First-principles data

## cubic NiGaV6 [Pm-3], superlattice with a 1 + 1 repeat
PET-OMat-S (machine-learned potential) results
G_VRH: 72.80 GPa
modulus of elasticity (Hill average): 191.4 GPa
maximum zone-centre phonon frequency ω_max of the modelled cell: 324.0 cm⁻¹
Poisson's ratio from the Hill-averaged bulk and shear moduli: 0.315
isotropic aggregate V_P: 6.274 km s⁻¹
polycrystalline transverse sound velocity: 3.261 km s⁻¹

## tetragonal Sn2GaHf [I4/mmm]
LDA results
density of electronic states g(E) within roughly 0.4 eV on either side of the Fermi level: 0.585 states/eV per atom

## monoclinic ordered Ba0.25Sr0.75InAs0.5P0.5 [Cm], superlattice with a 2 + 2 repeat
PBEsol results
cell volume per atom: 29.5 Å³ per atom

## SrLiIn2Sn [I4mm]
r2SCAN results
density of electronic states g(E) within roughly 0.4 eV on either side of the Fermi level: 0.187 states/eV per atom

## tetragonal ordered Mg0.5Hg0.5S [I-42d]
r2SCAN results
harmonic average of the effective mass of holes over crystal directions: 0.574 mₑ

## PdAu4 [Immm]
HSE06 results
density of electronic states g(E) within roughly 0.4 eV on either side of the Fermi level: 0.237 states/eV per atom

## monoclinic Mn2Ca2SbAsH2 [P21/m], superlattice with a 2 + 2 repeat
PBEsol results
remark: not the ground state
cell volume per atom: 15.6 Å³ per atom

## monoclinic BiSbNb2O8 [Cm], superlattice with a 1 + 1 repeat
MS0 results
onset energy of strong light absorption (abs. coeff. 10/μm): 3.563 eV
reflectance R at λ = 589 nm: 20.82 %
index of refraction n for 589 nm light: 2.679
absorption index k at 589 nm: 0.000
index of refraction n for 193 nm light: 1.947
absorption index k at 193 nm: 1.866

## hexagonal ordered TiMg0.5Zn0.5Ga [P-6m2], superlattice with a 1 + 1 repeat
LDA results
cell volume per atom: 15.2 Å³ per atom

## tetragonal PtNiTi4 [P4/nmm], superlattice with a 2 + 2 repeat
PET-OMat-S (machine-learned potential) results
enthalpy of formation: -0.49 eV per atom

## hexagonal AlMgB4 [P6/mmm], superlattice with a 1 + 1 repeat
r2SCAN results
ρ_calc: 2.939 g/cc
average nearest-neighbor distance ⟨d_NN⟩: 1.975 angstrom
cell parameter a: 3.031 angstrom
lattice constant c: 6.714 angstrom
average bond length from Al to its 12 closest atoms: 2.352 angstrom
average bond length from Mg to its 12 closest atoms: 2.500 angstrom
measured: AlMgB4 (P6/mmm): a = 3.052, c = 6.711 Å (powder XRD)

## FrCsPtH2 [P4/nmm], 4 + 4 superlattice
DD-r²SCANH results
computed band gap: 2.70 eV